- ScNbN2Br2 in P-6m2: MACE-MPA-0 (machine-learned potential) (remark: without LO-TO splitting) highest-frequency Γ mode without LO–TO splitting 945 cm^-1
- cubic rhenium trioxide, +0.5% biaxial strain in the (110) plane: PET-OMat-S (machine-learned potential) (remark: without LO-TO splitting) highest-frequency Γ mode without LO–TO splitting 680 cm^-1
- Ag4CuNiSn2 in P-4m2: PET-OMat-S (machine-learned potential) (remark: without LO-TO splitting) highest-frequency Γ mode without LO–TO splitting 169 cm^-1
- SiC in Pmm2: DFT (PBE) (remark: without LO-TO splitting) highest-frequency Γ mode without LO–TO splitting 898 cm^-1; vs measured: SiC (3C (zinc blende), F-43m): highest zone-centre phonon 797.5 cm⁻¹ (292 K, FTIR reflectance)
- Ti2Ag in I4/mmm, +3% uniaxial strain along [110], other dimensions held: EAM (force field) (remark: without LO-TO splitting) highest-frequency Γ mode without LO–TO splitting 232 cm^-1
- Ga3AlN3Sb in Pmm2: PET-OMAD-S (machine-learned potential) (remark: without LO-TO splitting) highest-frequency Γ mode without LO–TO splitting 678 cm^-1
- GaAlAsSb in P3m1, -1.6% biaxial strain in the (0001) plane: DFT-LDA (remark: without LO-TO splitting) highest-frequency Γ mode without LO–TO splitting 345 cm^-1
- LiMg7 in P-6m2, +1% biaxial strain in the (0001) plane: DFT (PBEsol) (remark: without LO-TO splitting) highest-frequency Γ mode without LO–TO splitting 286 cm^-1
- MgSiAs2 in R-3m, +3% biaxial strain in the (0001) plane: MACE-MPA-0 (machine-learned potential) (remark: without LO-TO splitting) highest-frequency Γ mode without LO–TO splitting 277 cm^-1
- Ba2TiNbO6 in P4/mmm, at 5 GPa: MACE-MPA-0 (machine-learned potential) (remark: without LO-TO splitting) highest-frequency Γ mode without LO–TO splitting 504 cm^-1
- akimotoite (magnesium metasilicate): r2SCAN+rVV10 (remark: without LO-TO splitting) highest-frequency Γ mode without LO–TO splitting 802 cm^-1; vs measured: highest zone-centre phonon 802 cm⁻¹ (powder, 293 K, Raman spectroscopy)
- Ga2Al2P3Sb in Pm: MACE-MPA-0 (machine-learned potential) (remark: without LO-TO splitting) highest-frequency Γ mode without LO–TO splitting 415 cm^-1
- rutile germanium dioxide, +0.8% biaxial strain in the (001) plane: MACE-MPA-0 (machine-learned potential) (remark: without LO-TO splitting) highest-frequency Γ mode without LO–TO splitting 763 cm^-1; vs measured: unstrained GeO2 (rutile, P42/mnm): highest zone-centre phonon 870 cm⁻¹ (single crystal, B2g, Raman)
- CsRbClI in P4mm, -1.2% biaxial strain in the (001) plane: DFT (PBEsol) (remark: without LO-TO splitting) highest-frequency Γ mode without LO–TO splitting 99 cm^-1
- Mg3CdZn4O8 in Pm: DFT (PBE) (remark: without LO-TO splitting) highest-frequency Γ mode without LO–TO splitting 577 cm^-1
- MgZnIn4N4F4 in F-43m: SevenNet-0 (machine-learned potential) (remark: without LO-TO splitting) highest-frequency Γ mode without LO–TO splitting 555 cm^-1
- WMoSTe3 in P3m1: rev-vdW-DF2 (remark: without LO-TO splitting) highest-frequency Γ mode without LO–TO splitting 390 cm^-1
- Hg3SSeTe in P3m1: SevenNet-0 (machine-learned potential) (remark: without LO-TO splitting) highest-frequency Γ mode without LO–TO splitting 217 cm^-1
- theta-TaN in P-6m2, +2.4% biaxial strain in the (0001) plane: DFT (r2SCAN) (remark: without LO-TO splitting) highest-frequency Γ mode without LO–TO splitting 518 cm^-1
- CdF2 (cadmium fluoride), sheet, +3.2% uniaxial strain along a shortest lattice vector: DFT (r2SCAN) (remark: without LO-TO splitting) highest-frequency Γ mode without LO–TO splitting 325 cm^-1
- Ru (ruthenium), -0.5% biaxial strain in the (0001) plane: DFT (PBEsol) (remark: without LO-TO splitting) highest-frequency Γ mode without LO–TO splitting 265 cm^-1
- SnGe2S3 in Cm: PET-OMAD-S (machine-learned potential) (remark: doubtful: it relaxed to a cell whose proportions differ from the given one's by over 8%; without LO-TO splitting) highest-frequency Γ mode without LO–TO splitting 248 cm^-1
- rock-salt hafnium nitride: DFT (PBE) (remark: without LO-TO splitting) highest-frequency Γ mode without LO–TO splitting 487 cm^-1
- SrGaNO2 in P4/mmm: PET-OMat-S (machine-learned potential) (remark: without LO-TO splitting) highest-frequency Γ mode without LO–TO splitting 679 cm^-1